orthorhombic CeGa (space group Cmcm, #63), (001)-plane biaxial strain: -2% / DFT (PBEsol) / first-shell Ga bond distance (max.) 2.573 angstrom / lattice strain perpendicular to the (001) planes 1.491 %
cubic Rb<sub>2</sub>KNF<sub>6</sub> (space group Fm-3m, #225) / r2SCAN meta-GGA / ΔE<sub>f</sub> -1.70 eV per atom
orthorhombic FeS<sub>2</sub> / r²SCAN+rVV10 / volume per atom 13.4 Å³ per atom; vs experiment: volume 13.61 Å³/atom (diffraction)
cubic SmRh<sub>3</sub>B (space group Pm-3m, #221) / SevenNet-l3i5 (machine-learned potential) / ΔE<sub>f</sub> -0.75 eV per atom
trigonal Hf<sub>5</sub>TaVC<sub>3</sub> (space group P3m1, #156), at p = 4.5 GPa / r2SCAN meta-GGA / lattice constant a 3.179 angstrom / c 17.80 angstrom / mass per unit volume 12.37 g/cc / average nearest-neighbor distance 2.318 angstrom / smallest first-neighbour distance of carbon 2.154 angstrom / first-shell C bond distance (max.) 2.306 angstrom
trigonal In<sub>5</sub>AlP<sub>4</sub>Sb<sub>2</sub> (space group P3m1, #156) / HSE06 hybrid DFT / ΔE<sub>f</sub> -0.27 eV per atom
cotunnite-type CdF<sub>2</sub>, keeping the CaF<sub>2</sub> lattice / RS-DDH / calculated energy gap 6.38 eV; vs experiment: unstrained CdF2 (Fm-3m): band gap 7.8 eV (an indirect gap, at an unstated temperature)
tetragonal Tl<sub>2</sub>TaSBr<sub>5</sub> (space group I4mm, #107) / PET-OMAD-S (machine-learned potential) (remark: without LO-TO splitting) / highest phonon wavenumber at q = 0 (without LO–TO splitting) 455 cm⁻¹
trigonal InSe<sub>2</sub> (space group P-3m1, #164) / r2SCAN meta-GGA / calculated energy gap 0.00 eV
HgZnSe2 (space group Pm) / DFT (PBEsol) / energy relative to the Cm ordering with 58% unlike pairs 3.377 meV/atom
trigonal Sr<sub>2</sub>In<sub>6</sub>Ge (space group P-3m1, #164) / r²SCAN+SOC / DOS within ~0.2 eV of E<sub>F</sub> 0.452 states/eV per atom
orthorhombic MgCd<sub>2</sub>Hg<sub>2</sub>Se<sub>5</sub> (space group C222<sub>1</sub>, #20) / DFT (PBEsol) (remark: doubtful: it relaxed to a cell whose proportions differ from the given one's by over 8%) / calculated energy gap 0.17 eV
monoclinic AgSbS<sub>2</sub> (space group C2/c, #15), relaxed from C2 / PBE0 / calculated energy gap 2.81 eV; vs experiment: band gap 1.7 eV (miargyrite)
tetragonal ZrO<sub>2</sub> (space group P4<sub>2</sub>/nmc, #137), +2.25% shear deformation between [001] and [110] / HSE06 hybrid DFT / electron band mass 0.79 m_0
monoclinic FeBSi (space group C2/m, #12) / r2SCAN meta-GGA / DOS within ~0.2 eV of E<sub>F</sub> 0.171 states/eV per atom / spin polarization near the Fermi level -40.60 % / max. atomic spin moment m<sub>s</sub> 0.779 Bohr magnetons
Ge5S2SeTe2 (space group I4mm) / LAK / ΔE<sub>f</sub> 0.01 eV per atom
monoclinic Ba<sub>2</sub>SrMgS<sub>4</sub> (space group P2/m, #10) / DFT (PBEsol) / lowest ω<sub>opt</sub>(Γ) (< 0 if imaginary) 44.91 cm⁻¹
trigonal Cd<sub>2</sub>SeTe (space group P3m1, #156) / PET-MAD-S 1.6+D3(BJ) (machine-learned potential) / bulk elastic modulus 43 GPa
monoclinic SrYLuF<sub>8</sub> (space group C2/m, #12) / DFT (PBEsol) (remark: doubtful: the cells may differ in a second way, such as a distortion that only some of them made, so their differences needn't come from the stated change) / energy relative to the C2 ordering -2.088 meV/atom
orthorhombic MoCu<sub>5</sub> (space group Cmmm, #65), keeping the MoNi<sub>5</sub> lattice / PBEsol+DMFT / largest screened d-shell local moment in the paramagnetic phase 0.558 Bohr magnetons / largest instantaneous d-shell moment m<sub>inst</sub> 1.873 Bohr magnetons / mass enhancement m*/m 1.227
tetragonal Mo<sub>3</sub>Ga<sub>2</sub> (space group P4/mbm, #127) / DFT (PBEsol) (remark: doubtful: two programs disagree under PBEsol) / extinction coefficient κ (λ = 589 nm) 2.526 / extinction coefficient κ (λ = 193 nm) 1.695
TiCu2 (space group Cmcm), +1.5% uniaxial strain along [001] / r2SCAN meta-GGA / calculated energy gap 0.00 eV
chalcopyrite ZnGeP2 (space group I-42d), -1% biaxial strain in the (110) plane / PET-OMat-S (machine-learned potential) / volume per atom 20.2 Å³ per atom; vs experiment: unstrained ZnGeP2 (I-42d): volume 20.05 Å³/atom (diffraction)
rhombohedral USn (space group R-3m, #166) / HSE06 hybrid DFT (remark: doubtful: it relaxed to a cell whose proportions differ from the given one's by over 8%) / calculated energy gap 0.00 eV
cubic LaCuO<sub>3</sub> / HSE12s / DOS within ~0.2 eV of E<sub>F</sub> 0.173 states/eV per atom
rhombohedral RuAuF<sub>6</sub> (space group R-3, #148) / MACE-MPA-0 (machine-learned potential) / single-crystal elastic constant C11 16.85 GPa / single-crystal elastic constant C12 15.61 GPa / single-crystal elastic constant C13 15.43 GPa / single-crystal elastic constant C33 29.42 GPa / single-crystal elastic constant C44 -6.36 GPa
cubic NiZnSi<sub>6</sub>N<sub>6</sub> (space group Fm-3m, #225) / PET-OMat-S (machine-learned potential) / bulk elastic modulus 38 GPa
Ta2TiSi2C5 (space group P3m1), at 15 GPa / OFR2 / calculated energy gap 0.00 eV
C18H12Br4 (space group P-1), +2.4% biaxial strain in the (001) plane / PET-OMAD-S+D3(BJ) (machine-learned potential) / volume per atom 12.3 Å³ per atom
SrLiP (space group P63/mmc) / MACE-MPA-0 (machine-learned potential) / bulk elastic modulus 46 GPa
triclinic ScBiTe<sub>3</sub> (space group P-1, #2) / SevenNet-l3i5 (machine-learned potential) / bulk elastic modulus 22 GPa
Hf3V2In3 (space group Immm) / r2SCAN meta-GGA / volume per atom 19.4 Å³ per atom